Calculated properties

## MnCuS2 [R-3m]
DFT (PBEsol) results
mass density: 4.826 g cm⁻³
mean NN distance: 2.174 Å
unit cell dimension a: 3.251 Å
cell parameter along the c axis: 20.59 Å
average distance from the Cu site to its 2 nearest neighbors: 2.139 Å

## CoSb3Se3S5 [Cm]
rev-vdW-DF2 results
ΔE_f: -0.2 eV atom⁻¹

## Nb5Ru [Cmmm], sheared by +1.5% between the [001] and [100] axes
DFT (PBEsol) results
DOS near E_F (about ±0.2 eV): 0.747 states/eV per atom
E_strain: 0.640 meV/atom
tangential stress: 0.802 GPa

## Au6InGe [I4/mmm]
r2SCAN meta-GGA results
V/N: 18 A^3/atom

## MgZnNa4Si2Se8 [Amm2], P = 2 GPa
DFT (PBEsol) results
V/N: 25 A^3/atom

## Al7P2As3Bi2 [R3m], -0.8% biaxial strain in the (0001) plane
r2SCAN meta-GGA results
ε_zz (z normal to the (0001) plane): 0.385 %

## CsVN2 [Fd-3m]
r2SCAN meta-GGA results
V/N: 18 A^3/atom

## RuP4 [C2221], constrained to the FeP4 lattice
BLYP results
calculated E_g (direct): 1.326 eV
experiment: unstrained RuP4 (r, CdP4 type, P21/c): band gap = 0.38 eV (powder, 300 to 500 K, thermal gap, twice the resistivity activation energy, resistivity vs temperature)

## Cs2GeBr3Cl2I [Cm]
HSE06 hybrid DFT results
calculated E_g: 1.5 eV

## Ag2CdZn3Ga2S8 [P1], P = 2 GPa
r2SCAN meta-GGA results
orientationally averaged effective hole mass (harmonic average): 0.569 m_0

## zinc-blende GaSb [F-43m]
r2SCAN meta-GGA results
polycrystalline shear modulus in the Voigt-Reuss-Hill approximation: 34.01 GPa
VRH Young's modulus: 84.23 GPa
single-crystal elastic constant C11: 86.66 GPa
single-crystal elastic constant C12: 37.11 GPa
single-crystal elastic constant C44: 42.05 GPa
VRH Poisson's ratio: 0.238
experiment: shear modulus = 34 GPa (polycrystal, 298 K), Young's modulus = 85 GPa (polycrystal, 298 K), C11 = 88.4 GPa (cubic, single crystal), C12 = 40.4 GPa (cubic, 298 K), C44 = 44.4 GPa, Poisson's ratio = 0.248 (isotropic average of measured elastic constants)

## SiP2O6F2 [P-3], +0.75% (0001) biaxial strain
HLE16 results
remark: doubtful
orientationally averaged effective hole mass (harmonic average): 3.296 m_0

## CaWO4 [R-3m]
DFT (PBEsol) results
mass density: 7.198 g cm⁻³
mean NN distance: 2.028 Å
unit cell dimension a: 3.640 Å
cell parameter along the c axis: 17.37 Å
average distance from the W site to its 2 nearest neighbors: 1.867 Å
experiment: CaWO4 (scheelite, I41/a): density = 6.12 g/cm³ (X-ray density)

## GaAl3P3Bi [R3m]
MACE-MPA-0 (machine-learned potential) results
softest optical mode frequency at q = 0 (negative if unstable): 80.76 cm^-1

## NbGe2 [I4/mmm], -0.75% (001) biaxial strain
MACE-MPA-0 (machine-learned potential) results
V/N: 17 A^3/atom

## Hg2SiSe4 [I-42m], constrained to the Hg2SiS4 lattice
r2SCAN meta-GGA results
incompressibility: 55 GPa

## Sr4Li3Sn [Pmm2]
PET-OMat-S (machine-learned potential) results
incompressibility: 16 GPa

## SrCu [P63/mmc]
SevenNet-l3i5 (machine-learned potential) results
incompressibility: 27 GPa

## Zr3SnSe6Te2 [P1]
r2SCAN+D3(BJ) results
longest Se–X distance (X = first-shell neighbor): 2.859 Å

## Ga2ZnN [Cmcm]
r2SCAN meta-GGA results
DOS near E_F (about ±0.2 eV): 0.195 states/eV per atom

## C6H8B2O4 [P-1]
r2SCAN+D3(BJ) results
V/N: 9 A^3/atom
experiment: volume = 9.30 Å³/atom (293 K, diffraction)

## In4S2SeTe3 [Imm2], on the lattice of Sb4S2SeTe3
r2SCAN meta-GGA results
mean NN distance: 2.882 Å
average distance from the In site to its first coordination shell: 3.031 Å

## chalcopyrite AgInS2 [I-42d], -1% uniaxial strain along [110]
DFT (PBEsol) results
E_strain: 0.398 meV/atom
uniaxial stress (+ tensile, − compressive): -0.480 GPa

## Ba2Si3O8 [C2/m]
vdW-DF results
remark: doubtful: it includes the strain energy of another functional's geometry
ΔE_f: -2.8 eV atom⁻¹
experiment: Ba2Si3O8 (P21/c): formation enthalpy = -965.4 kcal/mol (298 K)